First-principles data

| Compound | Symmetry | System | Functional | Remark | Result | lab value |
|---|---|---|---|---|---|---|
| ZnTe:As (N_As = 10^16.7 cm⁻³, T_growth = 650 °C, anion share = 0.2) | - | - | VASP (PBEsol with hybrid band edges) | - | log₁₀(p/cm⁻³) 16.67; log10 of the compensating charge concentration in cm⁻³ 12.99; common logarithm of the solubility per cubic centimeter 18.76; supersaturation in energy terms -0.746 eV | - |
| trigonal Li₂RhIr | P-3m1, trigonal | - | r2SCAN | the magnetic order is undecided | net spin moment 0.1 Bohr magnetons per atom | - |
| PON | P-4 | - | r2SCAN | - | net spin moment 0.0 Bohr magnetons per atom | - |
| hexagonal ZrNiAl | P-62m, hexagonal | - | r2SCAN | - | D_calc 6.18 g/cc; formation energy with respect to competing phases -60 meV atom⁻¹; cohesive energy (E_coh) 5.32 eV/atom; DOS(E_F) 0.34 per eV per atom | - |
| cubic Na₃SbS₄ | - | - | r2SCAN | - | average volume per atom 23 Å^3/atom | Na3SbS4 (P-421c): volume = 23.39 Å³/atom (diffraction) |
| rhombohedral NaAcTe₂ | R-3m, rhombohedral | - | r²SCAN+rVV10 | - | E_form -1.7 eV/atom | - |
| SrBeSi | P63/mmc | (0001) surface | PBE | - | E_surf 1.1 J m-2 | - |
| GdNpO4 | P4/mmm | - | r2SCAN | - | elongation of the equilibrium crystal habit 1.01; equilibrium morphology flatness 1; proportion of the equilibrium particle surface occupied by the dominant facet type 100 %; ⟨γ⟩_Wulff 0.82 J m-2; formation energy of a 5-nanometer particle -3.463 eV/atom; sphericity Ψ of the equilibrium particle shape 0.85 | - |